Calculated properties

monoclinic Hf$_{6}$MoSi$_{4}$V (C2/m, monoclinic) / DFT-HSE06 / maximum zone-centre phonon frequency ω$_{max}$ of the modelled cell 363.3 1/cm / excess enthalpy over a mechanical mixture of Cmmm Hf$_{3}$MoSi$_{2}$ and Cmmm Hf$_{3}$VSi$_{2}$ 1.046 meV/atom
orthorhombic Bi$_{3}$Mg$_{4}$SbSr$_{2}$ (Amm2, orthorhombic) / DFT-PBEsol / maximum zone-centre phonon frequency ω$_{max}$ of the modelled cell 283.6 1/cm / excess enthalpy over a mechanical mixture of I4/mmm SrMg$_{2}$Bi$_{2}$ and I4/mmm SrMg$_{2}$Sb$_{2}$ 0.931 meV/atom
tetragonal ClI$_{2}$InMg (P4/mmm, tetragonal) / BEEF-vdW / maximum zone-centre phonon frequency ω$_{max}$ of the modelled cell 330.3 1/cm
orthorhombic lead metavanadate (PbV$_{2}$O$_{6}$) (C222, orthorhombic) / DFT-HSE06 / maximum zone-centre phonon frequency ω$_{max}$ of the modelled cell 1015 1/cm
tetragonal Ba$_{2}$CoNPd (P4/mmm, tetragonal) / SevenNet-0 (machine-learned potential) / maximum zone-centre phonon frequency ω$_{max}$ of the modelled cell 809.1 1/cm
tetragonal AgCo$_{2}$Ti$_{3}$ (P4/mmm, tetragonal) / MACE-MPA-0 (machine-learned potential) / maximum zone-centre phonon frequency ω$_{max}$ of the modelled cell 316.4 1/cm
cubic BiFr$_{2}$H$_{6}$Rb (Fm$\bar{3}$m, cubic) / DFT-HSE06 / maximum zone-centre phonon frequency ω$_{max}$ of the modelled cell 1215 1/cm
SrZrN2 (R-3m) / DFT-r2SCAN / maximum zone-centre phonon frequency ω$_{max}$ of the modelled cell 598.3 1/cm
orthorhombic ordered Mo$_{0.5}$W$_{0.5}$O$_{3}$ (Cmm2, orthorhombic) / DFT-HSE06 / maximum zone-centre phonon frequency ω$_{max}$ of the modelled cell 1067 1/cm
orthorhombic Ba$_{3}$BrCl$_{5}$ (Amm2, orthorhombic) / r2SCAN+D3(BJ)-ATM / maximum zone-centre phonon frequency ω$_{max}$ of the modelled cell 213.0 1/cm / excess enthalpy over a mechanical mixture of P$\bar{6}$2m BaBr$_{2}$ and P$\bar{6}$2m BaCl$_{2}$ 19.22 meV/atom
orthorhombic CaFe$_{2}$O$_{3}$ (Immm, orthorhombic) / MACE-MPA-0 (machine-learned potential) / maximum zone-centre phonon frequency ω$_{max}$ of the modelled cell 489.6 1/cm
tetragonal CaF$_{2}$SSr (I4mm, tetragonal), superlattice with a 1 + 1 repeat / DFT-r2SCAN / maximum zone-centre phonon frequency ω$_{max}$ of the modelled cell 359.8 1/cm
trigonal ordered In$_{1.5}$Ga$_{0.5}$Sb (P$\bar{3}$m1, trigonal) / SevenNet-l3i5 (machine-learned potential) / maximum zone-centre phonon frequency ω$_{max}$ of the modelled cell 94.64 1/cm / excess enthalpy over a mechanical mixture of P63/mmc In$_{2}$Sb and P63/mmc Ga$_{2}$Sb 5.179 meV/atom
orthorhombic As$_{3}$Ga$_{2}$In$_{2}$P (Fmm2, orthorhombic) / MACE-MPA-0 (machine-learned potential) / maximum zone-centre phonon frequency ω$_{max}$ of the modelled cell 316.5 1/cm
Tl2TaSI5 (I4mm) / optB88-vdW / maximum zone-centre phonon frequency ω$_{max}$ of the modelled cell 472.2 1/cm
monoclinic O$_{4}$Pb$_{3}$Sr (Pm, monoclinic) / rVV10 / maximum zone-centre phonon frequency ω$_{max}$ of the modelled cell 347.9 1/cm
monoclinic AgAlS$_{2}$SnTe$_{2}$ (C2, monoclinic) / DFT-PBEsol / maximum zone-centre phonon frequency ω$_{max}$ of the modelled cell 429.9 1/cm / excess enthalpy over a mechanical mixture of I$\bar{4}$ AgAlSnTe$_{4}$ and I$\bar{4}$ AgAlSnS$_{4}$ 18.03 meV/atom / m$_{h}$* (harmonic average over directions) 0.246 m0
rock-salt magnesium selenide (Fm$\bar{3}$m, cubic) / DFT-PBEsol / maximum zone-centre phonon frequency ω$_{max}$ of the modelled cell 322.5 1/cm
monoclinic AlCu$_{2}$GaI$_{8}$ (C2, monoclinic) / DFT-HSE06 / maximum zone-centre phonon frequency ω$_{max}$ of the modelled cell 339.2 1/cm
CuInTe2 (I-42d) / DFT-r2SCAN / maximum zone-centre phonon frequency ω$_{max}$ of the modelled cell 170.4 1/cm
TiSiO4 (Cmmm) / r2SCAN+D3(BJ) / maximum zone-centre phonon frequency ω$_{max}$ of the modelled cell 883.6 1/cm
tetragonal Al$_{2}$NP (P4/mmm, tetragonal) / PET-OMat-S (machine-learned potential) / maximum zone-centre phonon frequency ω$_{max}$ of the modelled cell 536.8 1/cm
monoclinic CdHgS$_{4}$Se$_{2}$Zn$_{4}$ (Cm, monoclinic) / DFT-r2SCAN / maximum zone-centre phonon frequency ω$_{max}$ of the modelled cell 311.6 1/cm / excess enthalpy over a mechanical mixture of Imm2 HgZn$_{2}$S$_{2}$Se and Imm2 CdZn$_{2}$S$_{2}$Se -0.263 meV/atom
monoclinic O$_{8}$Sn$_{3}$Zn$_{2}$ (C2/m, monoclinic) / r2SCAN+D3(BJ) / maximum zone-centre phonon frequency ω$_{max}$ of the modelled cell 685.1 1/cm
CsRbNa2TiTe4 (P2) / PET-MAD-S 1.6+D3(BJ) (machine-learned potential) / maximum zone-centre phonon frequency ω$_{max}$ of the modelled cell 286.9 1/cm / excess enthalpy over a mechanical mixture of C222 Cs$_{2}$Na$_{2}$TiTe$_{4}$ and C222 Rb$_{2}$Na$_{2}$TiTe$_{4}$ -0.227 meV/atom
tetragonal La$_{2}$OY$_{2}$ (P4/mmm, tetragonal) / MACE-MPA-0 (machine-learned potential) / maximum zone-centre phonon frequency ω$_{max}$ of the modelled cell 343.7 1/cm
rhombohedral nickel oxide (NiO) (R$\bar{3}$m, rhombohedral), -3% [1$\bar{1}$00] uniaxial strain / DFT-PBEsol / maximum zone-centre phonon frequency ω$_{max}$ of the modelled cell 430.7 1/cm / maximum spin magnetic moment on a single atom 1.297 Bohr magnetons / ΔE vs. the undeformed cell 4.316 meV/atom / axial stress under uniaxial loading (tensile positive) -5.189 GPa [measured: unstrained NiO (R-3m): ordered moment 1.94 μB (for Ni, 2 K, neutron powder diffraction)]
Ba3BPO3 (P63/mmc) / DFT-r2SCAN / maximum zone-centre phonon frequency ω$_{max}$ of the modelled cell 1202 1/cm
monoclinic Cd$_{2}$Cl$_{8}$PdRb$_{2}$ (C2/m, monoclinic) / PET-OMat-S (machine-learned potential) / maximum zone-centre phonon frequency ω$_{max}$ of the modelled cell 320.4 1/cm
Y3N2 (C2/m) / PET-OMat-S (machine-learned potential) / maximum zone-centre phonon frequency ω$_{max}$ of the modelled cell 445.4 1/cm
fluorite cadmium fluoride (Fm$\bar{3}$m, cubic) / DFT-r2SCAN / maximum zone-centre phonon frequency ω$_{max}$ of the modelled cell 407.0 1/cm
triclinic Mg$_{3}$S$_{2}$Te$_{4}$Zn$_{3}$ (P1, triclinic) / DFT-r2SCAN / maximum zone-centre phonon frequency ω$_{max}$ of the modelled cell 351.6 1/cm / excess enthalpy over a mechanical mixture of Imm2 Zn$_{3}$STe$_{2}$ and Imm2 Mg$_{3}$STe$_{2}$ 34.94 meV/atom